Calculated properties

Compound & Space group & Case & Method & Remark & Result & lab value \\
\hline
Al1 O4 Sc1 Zn1 & R3m, no. 160 & - & DD-RSH-CAM & - & calculated energy band gap 6.59 eV & - \\
cubic AuCaBi & - & - & PBEsol & without LO-TO splitting & highest phonon wavenumber at q = 0 (without LO–TO splitting) 178 cm^-1 & - \\
ZrCl4 & I-42m & at 2 GPa & rVV10 & - & calculated minimum vertical band gap 3.942 eV & - \\
Mg1 O6 Sr1 Ti2 & Fm$\bar{3}$m, no. 225 & - & MACE-MPA-0+D3(BJ) (machine-learned potential) & - & bulk elastic modulus 186 GPa & - \\
Rb2SICl3Br2 & Fmm2 & on the lattice of Cs2SICl3Br2 & DD-r²SCANH & - & calculated minimum vertical band gap 3.354 eV & - \\
C3 Ge2 Si5 & I$\bar{4}$m2, no. 119 & - & r2SCAN & without LO-TO splitting & highest phonon wavenumber at q = 0 (without LO–TO splitting) 706 cm^-1 & - \\
Al6 Hf1 V1 & P4/mmm, no. 123 & - & HSE06 & - & density of states within about 0.2 eV of the Fermi energy 0.214 states/eV per atom; Hill-averaged shear modulus G$_H$ 103.1 GPa; isotropic Young's modulus in the Voigt–Reuss–Hill (VRH) scheme 240.8 GPa; elastic stiffness constant C$_{11}$ 227.7 GPa; elastic stiffness constant C$_{12}$ 92.31 GPa; elastic stiffness constant C$_{13}$ 48.12 GPa & - \\
Cu1 Nb1 Pt1 Rh1 & I$\bar{4}$m2, no. 119 & - & r²SCAN+SOC & - & E$_{form}$ -0.54 eV atom⁻¹ & - \\
BaPdSbO6 & P312 & - & LDA & - & lowest q = 0 optical phonon frequency ν$_{opt}$ (minus sign if imaginary) 99.82 cm^-1 & - \\
Mo1 Nb1 Si6 Ta1 & P2, no. 3 & - & HSE06 & - & mean atomic volume 14.0 Å3/atom & - \\
ordered In$_{0.6}$Ga$_{0.4}$As$_{0.2}$Sb$_{0.8}$ & R3m, no. 160 & - & r²SCAN+rVV10 & - & mean atomic volume 30.9 Å3/atom & - \\
Os2 Sn1 Ti1 & Fm$\bar{3}$m, no. 225 & - & PBEsol & - & mean atomic volume 15.4 Å3/atom & - \\
Al1 Mn1 Si1 & I4/mmm, no. 139 & - & HSE06 & - & E$_{form}$ 0.23 eV atom⁻¹ & - \\
2H-ScCuO$_2$ & - & - & rigid-ion Morse (force field) & - & mean atomic volume 12.7 Å3/atom & volume 12.78 Å³/atom (200 K, diffraction) \\
Be2Zn3CdSe2S2Te2 & P1 & - & HSE06 & - & electron effective mass m* 0.18 m_0 & - \\
Bi2 F8 Hg1 & C2/m, no. 12 & - & r2SCAN & - & lattice parameter along the a axis 10.57 Å; lattice parameter b 7.405 Å; length of lattice vector c 4.636 Å; mass density 7.497 g/cc; average nearest-neighbour interatomic distance 2.216 Å; lattice angle β of the conventional cell 109.9 ° & - \\